[r²SCAN+rVV10] Ni₂Te₃ (nickel telluride) (space group R3̄m): mean atomic volume = 21.4 Å3/atom
[r2SCAN] Tl₂ThOF₄ (space group Amm2): mean atomic volume = 19.4 Å3/atom
[r2SCAN] omeiite (OsAs₂) (space group Pnnm): mean atomic volume = 17.1 Å3/atom [lab value: volume 16.66 Å³/atom (298 K, diffraction)]
[r2SCAN] RhPtB (rhodium platinum boride) (space group Fdd2): mean atomic volume = 12.2 Å3/atom
[r2SCAN] Ce-Ir-Pt compound CeIrPt₂ (space group P4/mmm): mean atomic volume = 17.4 Å3/atom
[r2SCAN] Li₂SiS₃ (space group Pna2₁): mean atomic volume = 19.5 Å3/atom
[r2SCAN] KAg₂SbS₄ (space group I4̄2m): mean atomic volume = 25.4 Å3/atom [lab value: volume 25.01 Å³/atom (diffraction)]
[r²SCAN+rVV10] V2O2F (space group C2/m): mean atomic volume = 10.4 Å3/atom